PET-MAD-S 1.6 (machine-learned potential) gives monoclinic ordered Sn₀.₂Ge₁.₂Si₁.₆Pb in Pm, #6 a heat of formation of 0.27 eV atom⁻¹.

revPBE gives TiSi in Cmmm (remark: doubtful: it includes the strain energy of another functional's geometry) a heat of formation of -0.50 eV atom⁻¹. In experiments on TiSi (Pnma), the formation enthalpy is -164.6 kJ/mol (298 K).

SevenNet-l3i5 (machine-learned potential) gives zincblende TiC in F4̄3m, #216 a heat of formation of -0.16 eV atom⁻¹. As measured, TiC (Fm-3m) has a formation enthalpy of -184.5 kJ/mol, or -0.95618 eV/atom (298.15 K).

vdW-DF-C09 predicts that a sheet of BaZrTe6 in Amm2 (1 layer) (remark: doubtful: it includes the strain energy of another functional's geometry) has a heat of formation of -0.66 eV atom⁻¹.

SevenNet-0 (machine-learned potential) gives hexagonal YGa₂ in P6/mmm, #191 a heat of formation of -0.67 eV atom⁻¹. As measured, YGa2 (P6/mmm) has a formation enthalpy of -204 kJ/mol (give or take 0.024, by direct synthesis calorimetry).

r²SCAN+rVV10 predicts that a 2D form of monoclinic W₂MoS₄Se₂ in Cm, #8 (1 layer) (remark: doubtful: it includes the strain energy of another functional's geometry) has a heat of formation of -0.81 eV atom⁻¹.

PET-OMat-S (machine-learned potential) gives tetragonal GaPSe₄ in I4̄, #82 a heat of formation of -0.29 eV atom⁻¹.

PBE predicts that Ba3Al3Si2Ge in R32 has a heat of formation of -0.42 eV atom⁻¹.

PET-OMat-S (machine-learned potential) predicts that tetragonal TaVSe₈ in P422, #89 has a heat of formation of -0.45 eV atom⁻¹.

PET-MAD-S 1.6 (machine-learned potential) gives monoclinic PdAu₃ in C2/m, #12 a heat of formation of -0.07 eV atom⁻¹. Experimentally, PdAu3 (alloy, Fm-3m) has a formation enthalpy of -32 kJ/mol (298 K, direct reaction calorimetry).

PBE predicts that a 2D form of orthorhombic Sb₂S₃ in Pnma, #62 (1 layer) (remark: doubtful: it includes the strain energy of another functional's geometry) has a heat of formation of -0.19 eV atom⁻¹.

PET-OMat-S+D3(BJ) (machine-learned potential) gives monoclinic CsSrI₂Cl in Pm, #6 a heat of formation of -2.14 eV atom⁻¹.

PBEsol predicts that monoclinic Hf₂N₂O in C2/c, #15 has a heat of formation of -2.30 eV atom⁻¹.

r²SCAN gives rhombohedral ordered Mg₀.₅Cd₀.₅S₀.₅Te₀.₅ in R3m, #160 (remark: doubtful: it includes the strain energy of another functional's geometry) a heat of formation of -0.93 eV atom⁻¹.

PBE predicts that tetragonal La₄BiSb in I4mm, #107 has a heat of formation of -0.83 eV atom⁻¹.

PET-OMAD-S (machine-learned potential) gives hexagonal YAuZn₄ in P6/mmm, #191 a heat of formation of -0.37 eV atom⁻¹.

r²SCAN gives tetragonal ordered KTa₀.₅Nb₀.₅O₃ in P4/mmm, #123 (remark: doubtful: it includes the strain energy of another functional's geometry) a heat of formation of -2.88 eV atom⁻¹.

PBEsol predicts that orthorhombic GdY₅ in Amm2, #38 has a heat of formation of 0.00 eV atom⁻¹.

MACE-MPA-0 (machine-learned potential) gives orthorhombic ordered Sn₀.₅Ge₀.₅O₂ in Pmn2₁, #31 a heat of formation of -1.76 eV atom⁻¹.

PET-MAD-S 1.6 (machine-learned potential) predicts that orthorhombic Ti₂MoReS₈ in Pmm2, #25 (remark: doubtful: it includes the strain energy of another functional's geometry) has a heat of formation of -1.06 eV atom⁻¹.

rev-vdW-DF2 predicts that tetragonal In₄Sn₃Pb in I4̄2m, #121 (remark: doubtful: it includes the strain energy of another functional's geometry) has a heat of formation of 0.09 eV atom⁻¹.

PBEsol gives YSc5N6 in P-3m1 a heat of formation of -2.02 eV atom⁻¹.

WC gives orthorhombic TiPdSi₂ in Pmn2₁, #31 (remark: doubtful: it includes the strain energy of another functional's geometry) a heat of formation of -0.58 eV atom⁻¹.

MACE-MPA-0 (machine-learned potential) predicts that orthorhombic PtNiSi₂ in Pmn2₁, #31 has a heat of formation of -0.58 eV atom⁻¹.

r²SCAN predicts that orthorhombic ordered Sc₀.₅In₀.₅N in Pmmn, #59 has a heat of formation of -1.05 eV atom⁻¹.

PBEsol gives monoclinic ordered W₀.₅Mo₀.₅Si₂ in C2/m, #12 a heat of formation of -0.53 eV atom⁻¹.

LDA gives orthorhombic CsPbCl₃ in Pnma, #62 a heat of formation of -1.70 eV atom⁻¹.

LDA gives V6Bi3Sb in R3m a heat of formation of 0.10 eV atom⁻¹.

LDA predicts that tetragonal Ti₄NbRu₅ in P4/m, #83 (remark: doubtful: it includes the strain energy of another functional's geometry) has a heat of formation of -0.66 eV atom⁻¹.

PBE+D3(BJ) predicts that monoclinic In₂Ga₃AlAs₆ in Cm, #8 has a heat of formation of -0.26 eV atom⁻¹.

PBE+D3(BJ) predicts that a sheet of SnPtS4 in C2/m (1 layer) has a heat of formation of -0.41 eV atom⁻¹.

PBE gives a 2D form of GeCrTe₃ (remark: doubtful: it includes the strain energy of another functional's geometry) a heat of formation of -0.15 eV atom⁻¹.